First-principles data

AlVO4 (C2221) was studied in r2SCAN+U, where its volume equals 20 Å3/atom.
CuSiO2F2 (P21/m) was studied in r2SCAN+rVV10, where its volume equals 12 Å3/atom.
Ba₈PdTe₅O₂₄ (R3m, rhombohedral) was studied in r²SCAN, where its volume equals 16 Å3/atom.
Within r2SCAN+D4, Hg₃Al₂Br₈ (P-1, triclinic) is found to have a volume of 34 Å3/atom.
Within r2SCAN+rVV10, Sn₃Ir₂S₃ (R-3, rhombohedral) is found to have a volume of 21 Å3/atom.
Within GGA-PBE, Fe₂BO₄ (Fd-3m, cubic) is found to have a volume of 9 Å3/atom. In experiments on Fe2BO4 (P21/c), the volume is 9.83 Å³/atom (diffraction).
Ca4In2N (I41/amd) was studied in GGA-PBE, where its volume equals 25 Å3/atom.
Within GGA-PBE, FeCrVO₇ (Pm, monoclinic) is found to have a volume of 29 Å3/atom.
LiBiS₂ (R-3m, rhombohedral) was studied in r2SCAN+D4, where its volume equals 21 Å3/atom.
Within HSE, LiNdTiO₄ (P4/nmm, tetragonal) is found to have a volume of 12 Å3/atom.
Pd3AgCd4 (P4/mmm) (no spin) was studied in r²SCAN, where its volume equals 17 Å3/atom.
Within GGA-PBE, SrPtTl₂ (Cmcm, orthorhombic) is found to have a volume of 27 Å3/atom.
Ti₄TcB₂As (I4/mcm, tetragonal) was studied in r²SCAN, where its volume equals 13 Å3/atom.
ordered Hf₀.₅Ti₀.₅Mn₂Rh₃ (C2/m, monoclinic) was studied in GGA-PBE, where its volume equals 15 Å3/atom.
GaAsO₃ (R-3, rhombohedral) was studied in r2SCAN+rVV10, where its volume equals 13 Å3/atom.
Within r²SCAN, Na₂LiCuTe₂ (R3m, rhombohedral) is found to have a volume of 26 Å3/atom.
KPrPdO₃ (C2/m, monoclinic) was studied in GGA-PBE, where its volume equals 16 Å3/atom. As measured, it has a volume of 15.59 Å³/atom (294 K, diffraction).
Hf4Cr3Al5 (P-6m2) was studied in r²SCAN, where its volume equals 17 Å3/atom.
YPd3Be (Pm-3m) was studied in r²SCAN, where its volume equals 16 Å3/atom.
Hg₆Ge₃Se₁₁ (P1, triclinic) was studied in r²SCAN, where its volume equals 29 Å3/atom.
AlP (P42/mnm) was studied in r²SCAN, where its volume equals 22 Å3/atom.
Na₂CaCdSb₂ (Pmc2₁, orthorhombic) was studied in r²SCAN, where its volume equals 28 Å3/atom.
Fe2NCl (Pna21) was studied in r2SCAN+rVV10, where its volume equals 15 Å3/atom.
Within GGA-PBE, Ti3Zn2B5 (R-3m) is found to have a volume of 11 Å3/atom.
Within r²SCAN, ScNb5Mn6Ga (R3m) is found to have a volume of 16 Å3/atom.
Within r²SCAN, Mg₂Zn₅Te₇ (I-4m2, tetragonal) is found to have a volume of 30 Å3/atom.
Within r²SCAN, CsBeIrF6 (P21/m) is found to have a volume of 17 Å3/atom.
GeAs (Cm) was studied in r2SCAN+D4, where its volume equals 24 Å3/atom.
Li₂PdSi₂ (R-3m, rhombohedral) was studied in r²SCAN, where its volume equals 16 Å3/atom.
RbCuFeF₇ (Pc, monoclinic) was studied in r2SCAN+U, where its volume equals 14 Å3/atom.
Y₃Ni₂RhGa₃ (P-62m, hexagonal) (non-spin-polarized) was studied in r²SCAN, where its volume equals 18 Å3/atom.
Within r2SCANh, rock salt GaN (Fm-3m, cubic) is found to have a volume of 9 Å3/atom. As measured, GaN (P63mc) has a volume of 11.52 Å³/atom (diffraction).